Simulation summary

KTP-type potassium titanyl arsenate / HSE06+D3 / lattice constant a 13.009 Å / lattice constant b 6.520 Å / lattice constant c 10.663 Å; vs observed: a = 13.13, b = 6.581, c = 10.781 Å (diffraction, on the paper's own axes)
Nowotny–Juza lithium zinc nitride / optB88-vdW / lattice constant a 4.907 Å; vs observed: a = 4.877 Å (C1_b, ordered)
filled skutterudite LaRu<sub>4</sub>P<sub>12</sub> / GGA-PBEsol / lattice constant a 8.029 Å; vs observed: a = 8.061 Å (filled skutterudite, 300 K, synchrotron diffraction)
B2 TmCd / SCAN / lattice constant a 3.643 Å; vs observed: a = 3.645 Å (diffraction)
BiCuOSe (bismuth copper oxyselenide) in P4/nmm, No. 129 / GGA-PBEsol / lattice constant a 3.895 Å / lattice constant c 8.897 Å; vs observed: a = 3.921, c = 8.913 Å (298 K)
HoNiSb in F-43m / BLYP / lattice constant a 6.446 Å; vs observed: a = 6.262 Å (MgAgAs type (half-Heusler))
K<sub>2</sub>FeGe<sub>3</sub>Se<sub>8</sub> in P2<sub>1</sub>, No. 4 / vdW-DF3-opt2 / lattice constant a 7.396 Å / lattice constant b 12.089 Å / lattice constant c 17.559 Å / cell angle β 96.53 degrees
NdVO<sub>4</sub> (neodymium vanadate) in I4<sub>1</sub>/amd, No. 141 / GGA-PBEsol / lattice constant a 7.338 Å / lattice constant c 6.390 Å; vs observed: a = 7.31, c = 6.42 Å (ZrSiO4 type)
monticellite (calcium magnesium orthosilicate) / r²SCAN+rVV10 / lattice constant a 11.040 Å / lattice constant b 6.350 Å / lattice constant c 4.804 Å; vs observed: a = 11.105, b = 6.381, c = 4.821 Å (diffraction, on the paper's own axes)
Pb4V2O4(Se2O5)(SeO3)4 in Fdd2 / SCAN / lattice constant a 12.286 Å / lattice constant b 24.887 Å / lattice constant c 13.031 Å; vs observed: a = 12.215, b = 25.029 Å (single crystal, 296 K, single-crystal X-ray diffraction, on the paper's own axes)
orthorhombic lanthanum scandate in Pnma, No. 62 / PBE0 / lattice constant a 5.790 Å / lattice constant b 8.085 Å / lattice constant c 5.661 Å; vs observed: a = 5.794, b = 8.095, c = 5.678 Å (295 K, on the paper's own axes)
CaTaO<sub>2</sub>N (calcium tantalum oxynitride) in Pmc2<sub>1</sub>, No. 26 / AM05 / lattice constant a 7.765 Å / lattice constant b 5.540 Å / lattice constant c 5.655 Å
L12 CoPt<sub>3</sub> / HSE / lattice constant a 3.883 Å; vs observed: a = 3.83 Å (cP4)
SnNb2O6 in C2/c / r²SCAN+D4 / lattice constant a 17.112 Å / lattice constant b 4.880 Å / lattice constant c 5.567 Å / cell angle β 91.24 degrees; vs observed: SnNb2O6 (C2/c): a = 17.12 Å (film, 20 nm, X-ray diffraction, on the paper's own axes)
MgIn2S4 in Imma / SCAN / lattice constant a 7.641 Å / lattice constant b 7.564 Å / lattice constant c 10.698 Å
antifluorite potassium sulfide / HSE / lattice constant a 7.415 Å; vs observed: a = 7.39 Å (fluorite, X-ray diffraction)